1. MgGa2 (I4/mmm), (110) surface, 8.6 Å film: GAM density of states within about 0.2 eV of the Fermi level 0.460 states/eV per atom
2. NbRbI6 (R-3): r²SCAN (remark: doubtful) hole mass (harmonic mean over directions) 0.688 m_e
3. Al2Ni3Co2 (C2/m), (110) surface plane, film 9.8 angstroms in thickness: PBEsol+DMFT largest lasting moment of a d shell in the paramagnet 0.903 μB, largest instantaneous moment of a d shell 1.592 μB, mass enhancement of the quasiparticles 2.158
4. Cd2Hg2ZnSe4S (Cm): GGA-PBEsol formation energy -0.43 eV/atom
5. ordered PbS0.5Se0.5 (I4_1/amd), (110) surface plane, film 8.5 angstroms in thickness: LAK electron affinity 3.15 eV
6. AgAuMg2 (Fm-3m), Ca dopant on a Mg site, substituted fraction x = 1/16: r²SCAN density of states within about 0.4 eV of the Fermi level 0.277 states/eV per atom
7. ZrIrCo4 (F-43m), neutral Ir vacancy, 24-atom cell: vdW-DF density of states within about 0.4 eV of the Fermi level 1.312 states/eV per atom, spin polarisation near the Fermi level -53.58 %, net spin moment of the cell 22.51 μB, largest spin moment on one atom 1.449 μB
8. Al2Fe3 (Fdd2), (100) surface plane, film 8.6 angstroms in thickness: HISS (remark: doubtful: the cells may differ in a second way, such as a distortion that only some of them made, so their differences needn't come from the stated change) magnetic moment 1.62 μB/atom
9. USeO5 (P2_1/m), sheet, 1 ML: rVV10 calculated smallest direct gap 2.208 eV
10. zinc indium sulfide (R3m), sheet, 1 ML: rVV10 (remark: doubtful) work function 4.55 eV
11. Zr2Te (C2/m), neutral Zr monovacancy (next to 5 Te and 8 Zr), 36-atom supercell: r²SCAN mean outward shift of the defect site's first shell of neighbours -0.001 Å, largest shift of a host atom 0.155 Å
12. platinum(II) sulfide (P4_2/m): HSE volume 17.0 Å³/atom [experimental value: PtS (P42/mmc): volume 18.36 Å³/atom (diffraction)]
13. zinc sulfide (P3m1), Ge dopant on a Zn site (site 1 of 8), substituted fraction x = 1/24: mBEEF (remark: doubtful: it includes the strain energy of another functional's geometry) substitution energy 2.61 eV
14. Pt6Cr2B, (111) film, ~14 Å thick, indexed on the ordered crystal's axes: PBEsol+DMFT calculated band gap 0.00 eV
15. Ag2Au3 (I4/mmm), (110) surface plane, film 6.1 angstroms in thickness: GGA-PBEsol (remark: doubtful) density of states within about 0.2 eV of the Fermi level 0.289 states/eV per atom
16. ordered In0.25Ga0.75As0.75Sb0.25 (P3m1), Ge dopant on a Ga site (next to 1 As and 3 Sb), substituted fraction x = 1/12: mBEEF calculated gap between filled and empty levels 0.000 eV
17. W5Mo4, (100) film, about 9 Å thick, with Ta for the outermost W: HSE (remark: doubtful) density of states within about 0.2 eV of the Fermi level 0.568 states/eV per atom
18. Ta2BaAs2O11 (R-3m), Nb dopant on a Ta site, x_Nb = 25%: HSEsol calculated widest gap near the Fermi level 4.021 eV, calculated gap between filled and empty levels 4.021 eV
19. RuLaMgBaO6 (I-4), Rb dopant on a Ba site, substituted fraction x = 1/4: r²SCAN (remark: not the ground state) net spin moment of the cell 11 μB, largest spin moment on one atom 1.587 μB
20. PtFe3N (R-3m): r²SCAN density of states within about 0.4 eV of the Fermi level 0.685 states/eV per atom, spin polarisation near the Fermi level -74.64 %, largest spin moment on one atom 2.771 μB
21. Y4N2BrCl5 (Cm): r²SCAN mean distance from Cl to its 3 nearest neighbours 2.787 Å, mean distance from Br to its 3 nearest neighbours 2.973 Å
22. Y2TeSe2 (C2/m): LDA (remark: doubtful: the gap is so narrow that the bands may be inverted) electron effective mass 0.28 m_e
23. h-yttrium indium oxide, Li dopant on an In site, substituted fraction x = 1/6: r²SCAN net spin moment of the cell 2 μB, largest spin moment on one atom 0.639 μB
24. CuAu5 (P4/mmm), (110) surface plane, film 4.0 angstroms in thickness: HISS calculated band gap 0.00 eV